{"compound": "c-hafnium(IV) nitride", "method": "QSGW", "computed energy gap [eV]": 2.1, "observed": "band gap = 1.8 eV (at an unstated temperature, by x-ray absorption and emission)"}
{"compound": "rhombohedral InGeTe2", "space_group": "No. 166", "system": "ε_biax = -1.5% in the (0001) plane", "method": "rev-vdW-DF2", "remark": "without LO-TO splitting", "highest optical phonon frequency at Γ [cm-1]": 145}